1. Cs2SeS2 [Cmc21], -1% uniaxial strain along [001]: HSE cell volume per atom 36.5 Å^3/atom
2. Ta4Al2CN [No. 162]: GGA-PBEsol cell volume per atom 14.0 Å^3/atom
3. CsCl-type IrAl, +0.75% biaxial strain in the (111) plane: HSE cell volume per atom 13.5 Å^3/atom
4. TmMn2Ge2 [No. 139]: SevenNet-0 (machine-learned potential) cell volume per atom 16.6 Å^3/atom
5. Cs4RbKP2 [P-62m]: PET-OMat-S (machine-learned potential) cell volume per atom 44.8 Å^3/atom
6. TaNiPt [C2/m]: CHGNet 0.3.0 (machine-learned potential) cell volume per atom 14.8 Å^3/atom
7. Cu3Sn [No. 139]: PBEsol+SOC cell volume per atom 13.8 Å^3/atom; vs measured: Cu3Sn (Cmcm): volume 14.29 Å³/atom (293 K, diffraction)
8. LuAlH6 [No. 166]: SevenNet-l3i5 (machine-learned potential) cell volume per atom 8.0 Å^3/atom